Simulation summary

formula; symmetry; system; theory; remark; result; measured
AuAc3SiSe7; P6_3; -; r2SCAN+rVV10; -; "smallest principal effective mass of holes 1.24 m0; hole effective mass in the heaviest direction 5.53 m0; splitting between the spin-up and spin-down valence band maxima 0.00 eV; energy separation between the highest and second-highest valence bands at the VBM k-point 0.24 eV"; -
Ta48Ge15Sb; P1; -; r2SCAN; -; "modulus of elasticity in shear 72 GPa; modulus of elasticity 195 GPa"; -
ReCr4B3; I4/mcm; -; r2SCAN; -; V/N 9.9 Å³/atom; -
SnIrRh2MgGe; Pnma; (212) surface plane; r2SCAN; -; surface energy σ 1.37 J/m^2; -
Al4Ni3YO12; Im-3; neutral oxygen vacancy; r2SCAN; -; net magnetic moment of the vacancy supercell relative to the pristine supercell 0.00 Bohr magnetons; -
NbZrSe; P4/nmm; -; r2SCAN+rVV10; -; formation energy -0.96 eV atom⁻¹; -
K2CuP; Cmcm; -; r2SCAN+rVV10; -; "modulus of elasticity in shear 13 GPa; modulus of elasticity 34 GPa"; -
Na2Ge2Se5; Pna21; -; the study of doping limits (r2SCAN+rVV10, against HSE06's band edges); -; "lowest Fermi level attainable by p-type doping, referenced to the VBM 0.31 eV; upper limit of the Fermi level under n-type doping, measured down from the CBM 0.34 eV; larger of the doping-limit offsets EC − E_lim(n) and E_lim(p) − EV 0.34 eV"; -
Zr2CuZn2Al; C2/m; -; r2SCAN; -; mean E_vac for a set of vacancies 1.90 eV; -
ZnGeN2; I-42d; -; r2SCAN; -; formation energy -0.33 eV atom⁻¹; -
GaMg11Se4S8; P1; -; r2SCANh; -; "calculated energy gap including spin-orbit interaction 1.97 eV; theoretical density 2.64 g/cc; energy relative to competing phases 77 meV/atom"; -
La2O; P4/mmm; (110) surface; r2SCAN; -; work function 2.43 eV; -
Zr2Fe2GeSi; P-6; -; r2SCAN; -; magnetic moment 0.00 μB/atom; -
24R-SiC; -; substitutional boron impurity at the silicon site; the study of a defect (r2SCAN, against HSE06's band edges, with one trapped carrier's self-interaction removed); -; impurity formation energy for a Fermi level at the center of the band gap 1.64 eV; -
PdBi2; I4/mmm; (001) surface; r2SCAN; -; work function 3.76 eV; -
Zr3Al; Pm-3n; interstitial O; r2SCAN; -; "binding energy for single-O insertion 4.60 eV; ΔV on adding one O atom 12.2 Å^3; change in total cell magnetisation on addition of one oxygen atom -0.85 Bohr magnetons"; -
Ba2GeSiBN; Imm2; -; r2SCAN+rVV10; -; magnetic moment 0.00 μB/atom; -
SnS; P2_1/m; -; HSE06+D3; -; magnetic moment 0.00 μB/atom; -
TaThN3; Pnma; -; r2SCAN, quasi-harmonic to first order; -; "mean linear thermal expansion coefficient at 300 K from r2SCAN 9.7 ×10⁻⁶ K⁻¹; mean linear CTE (300–1000 K, r2SCAN) 10.6 ×10⁻⁶ K⁻¹; thermodynamic Gruneisen parameter γth at T = 300 K from the r2SCAN meta-GGA 2.97; (∂P/∂T)_V at 300 K (r2SCAN) 7.36 MPa/K"; -
NbPtAl; F-43m; -; r2SCAN; -; "modulus of elasticity in shear 81 GPa; modulus of elasticity 211 GPa"; -
Os4ThNa2Si2P2; P4/nmm; -; r2SCAN; -; formation energy -0.60 eV atom⁻¹; -
BaSiO3; P6_3/mmc; -; r2SCAN; -; formation energy -3.05 eV atom⁻¹; BaSiO3 (orthorhombic, P212121): formation enthalpy = -1608 kJ/mol
Fe2La2BaO7; P4_2/mnm; interstitial oxygen; r2SCAN+U; -; "binding energy for single-O insertion -0.38 eV; ΔV on adding one O atom 7.9 Å^3; change in total cell magnetisation on addition of one oxygen atom 0.00 Bohr magnetons; magnitude of ΔV on incorporation of one O atom 7.9 Å^3"; -
Ba13B66; P4/mmm; -; r2SCAN+rVV10; -; V/N 12.0 Å³/atom; -
WBSe3; R3m; -; HSE06; -; "calculated min. direct gap 2.13 eV; calculated energy gap including spin-orbit interaction 1.56 eV"; -
B8 MgTe; -; -; r2SCAN; -; electronic contribution to the dielectric constant from r2SCAN 7.60; -
chalcopyrite ZnGeAs2; I-42d; (211) surface; r2SCAN; -; surface energy σ 0.77 J/m^2; -
CdZnPBr; Pna21; -; r2SCAN; -; "modulus of elasticity in shear 14 GPa; modulus of elasticity 36 GPa"; -
Sn2In5Sc3Zn2O18; P-1; (110) surface plane; r2SCAN; perhaps lowered by a distortion; surface energy σ 1.24 J/m^2; -
SrCuN; Pnma; N vacancy; a hydrogen-like model (on r2SCAN's band mass); a hydrogen-like estimate; "HSE06-calculated depth of the deepest anion vacancy defect level, measured from the nearer of the VBM and CBM 0.02 eV; HSE06 donor ionization energy 0.02 eV"; -
K3Bi3Se4S2; P-3m1; -; r2SCAN; -; magnetic moment 0.00 μB/atom; -
perovskite IrSrO3; Pnma; -; r2SCAN; -; B0 189 GPa; bulk modulus = 187.1 GPa